tetragonal Sn2GaIrLa in P4/nmm / BEEF-vdW / E_form -0.52 eV/atom
orthorhombic Mg4PrCa2Ge4 in Immm, (110) facet / r2SCAN meta-GGA / E_vac − E_F 2.24 eV
beta-GaSe in P63/mmc / HSE06 hybrid DFT / calculated VBM–CBM gap 1.88 eV; vs lab value: band gap = 2.0 eV
C impurity in Al13Ga23N36 / HSE06 with charge correction, and PBE+U band edges corrected to HSE06 / defect energy level relative to the valence band maximum 1.235 eV
trigonal CdPbBr3 in P-3m1 / r²SCAN+rVV10 / magnetic moment per atom 0.00 μ_B/atom
AlN: AlN with 2 Ge added, and 2 Al and 1 N removed, in charge state +1, structure a0e9ae / PBEsol / energy relative to the starting structure -1.28 eV
scheelite-type YAsO4 / PET-OMat, on slabs that it relaxed and DFT didn't / mean surface energy γ of the equilibrium morphology, with slab geometries optimised by an ML potential alone 0.90 J/m² / surface area contribution of the main facet family to the equilibrium morphology (slabs optimised with an ML potential alone) 34 % / flatness of the Wulff polyhedron from surface slabs optimised solely by an ML potential 1.4 / elongation of the equilibrium crystal habit, based on surface slabs optimised with a machine-learned potential alone 1 / equilibrium morphology sphericity from slabs optimized solely with a machine learning force field 0.92
triclinic Re2WSe4 in P-1 / r²SCAN+rVV10 / magnetic moment per atom 0.00 μ_B/atom